Calculated properties

Within r2SCAN, a neutral O vacancy defect (next to 2 Ni and 1 Te) in NiTeO4 (P-1) (relative to the pure elements, supercell of 36 atoms) is found to have an energy of formation of 1.66 eV.
Within PBEsol+SOC, defect chalcopyrite CoGa2S4 is found to have a maximum atom-resolved spin moment of 2.203 μ_B and a maximum absolute local orbital moment of 0.153 μ_B.
Within PET-OMat-S (machine-learned potential), YAu4Sn (P4/mmm) is found to have a lowest Γ-point phonon frequency excluding acoustic modes (imaginary reported as negative) of 39.53 1/cm.
Substitutional Zn on the Ge site in V6IrGe (Pm-3) (substituted fraction x = 1/4) was studied in r2SCAN, where its electronic DOS in a window of about ±0.4 eV centered on the Fermi energy equals 0.916 states/eV per atom.
Ni substituting for Cu (site 3 of 4) in Ag2Cu4Al (R3m) (25% Ni) was studied in BLYP, where its electronic DOS in a window of about ±0.4 eV centered on the Fermi energy equals 0.505 states/eV per atom and its electron spin polarization in an energy window around EF equals -13.87 %.
Within rigid-ion Morse (force field), Ca2CoO3 (Immm) (remark: doubtful: it relaxed to a cell whose proportions differ from the given one's by over 8%) is found to have a volume of 12.8 Å3/atom. Experiment gives Ca2CoO3 (Cm) a volume of 19.71 Å³/atom (diffraction).
Within PBEsol+D3, KNa2Pb2Cl8 (P-1) (remark: doubtful: it includes the strain energy of another functional's geometry) is found to have a mixing enthalpy with respect to P-1 K3Pb2Cl8 and P-1 Na3Pb2Cl8 of 15.85 meV atom⁻¹.
The (11-20) surface of Cs2LiIrBr6 (P-3m1) (11.2 Å film) was studied in TASK, where its E_vac − E_CBM equals 3.28 eV.